Computed values

At the GGA-PBE level, ZrHf₂C₂N in P3m1 ((0001) biaxial strain, ε = +2.4%) shows a strain normal to the (0001) plane of -1.200 %. According to PET-MAD-S 1.6 (machine-learned potential), Sc2InAl2N5 in R-3m has a shear modulus (Hill average) of 151.9 GPa, a Young's modulus (Hill average) of 370.9 GPa, an elastic constant C11 of 439.7 GPa, an elastic constant C12 of 130.3 GPa, an elastic constant C13 of 89.29 GPa and an elastic constant C33 of 491.9 GPa. According to LDA (VWN), the Ti-Mn-Fe compound Ti₂MnFe in P4/mmm has a density of states within about 0.2 eV of the Fermi level of 0.833 states/eV per atom, a mean Fermi velocity of 3.167 10⁵ m/s, a spin polarisation near the Fermi level of -14.03 % and a largest spin moment on one atom of 0.327 μB. At the GGA-PBEsol level, the Li-In compound LiIn in Pm3̄m shows a volume of 18.6 Å³/atom. Experimentally, LiIn (Fd-3m) has a volume of 19.53 Å³/atom (diffraction).